Simulation summary

1. TiNb₄NiSn₂ (space group I4/mcm): DFT-r2SCAN magnetic moment 0.00 μB/atom
2. 400 °C-annealed ZnTe with a CdTe content of 10% and phosphorus doping of 10^17.05 cm⁻³ (growth conditions: 750 °C, anion share 0.4, 10^0 bar hydrogen): our DFT code (r²SCAN) (remark: an upper limit) log10 of the compensating charge per cm³ 12
3. SrCd₂Br₆ (space group Pbcn): rev-vdW-DF2 formation energy -1.27 eV/atom
4. LiAcTe₂ (space group P3m1): DFT-HSE06 calculated band gap 2.62 eV
5. La₃Mg₃Ni₂Au (space group P6̄2m): DFT-r2SCAN volume 23.2 Å³/atom
6. KLaCdTe₃ (space group R3m): r²SCAN+rVV10 density 5.00 g/cm³, energy above competing phases 33 meV/atom, cohesive energy 3.63 eV/atom
7. CeFe₂Ge₂ (space group I4/mmm): DFT-r2SCAN largest atomic moment 2.83 μB, magnetisation 0.82 T, size of the spin polarisation at Fermi level 13 %, lead of parallel spins over the best other order 28 meV per magnetic atom
8. PrCuSi (space group P6₃/mmc): DFT-r2SCAN volume 20.7 Å³/atom [expt.: volume 20.35 Å³/atom (diffraction)]
9. BeInF₅ (space group Pnma): r²SCAN+rVV10 volume 13.0 Å³/atom
10. KHo(CO₃)₂ (space group C2/c): DFT-r2SCAN density 4.20 g/cm³, energy above competing phases -48 meV/atom
11. Zn2TaN3 (space group Cmc21): HSE06+D3 volume 12.3 Å³/atom
12. LiBiO₂(100) slab (space group C2/c): r²SCAN+D4 surface energy 0.22 J/m2
13. UO2Br2 (space group R-3m): r²SCAN+rVV10 formation energy -2.27 eV/atom [expt.: UO2Br2 (phase not stated): formation enthalpy -1137.4 kJ/mol (298.15 K, solution calorimetry)]
14. ZnAl₂O(BO₃)₂ (space group R32): DFT-HSE06 calculated least direct gap 6.01 eV
15. half-Heusler HfPdSn(110) slab (space group F4̄3m): r²SCAN+rVV10 work function 4.33 eV
16. 400 °C-annealed InAs with a GaAs content of 47% and magnesium doping of 10^19.9 cm⁻³ (growth conditions: 900 °C, anion share 0.65, 10^−1 bar hydrogen): VASP (PBEsol with hybrid band edges) log10 of the holes per cm³ 19.21, acceptor level 0.0173 eV, supersaturation 0.0774 eV
17. WS2, doped with 10^20.7 cm⁻³ Nb, grown at 1100 °C with anion share 0.7: VASP (PBEsol with hybrid band edges) (remark: in holes, at the solubility limit) log10 of the doping limit per cm³ 20.44
18. RhPt2Zn (space group P2/m): DFT-r2SCAN (remark: the magnetic order is undecided) magnetic moment 0.10 μB/atom
19. Be₃Te₂Cl₂ (space group I4̄2d): DFT-HSE06 calculated band gap 3.76 eV
20. BaCaPt₂ (space group Pmmn): DFT-r2SCAN formation energy -0.86 eV/atom
21. Sr₂SnP₂ (space group Pnma): DFT-HSE06 calculated band gap 1.19 eV
22. Tm₂S₃ (space group Pnma): DFT-r2SCAN (remark: 4f moments left out) magnetic moment 0.00 μB/atom
23. SrLa₂Ir₃Sn₃(011) slab (space group Amm2): DFT-PBE surface energy 0.91 J/m2
24. KH₃F₄(011̄2) slab (space group R3̄c): r²SCAN+rVV10 surface energy 0.29 J/m2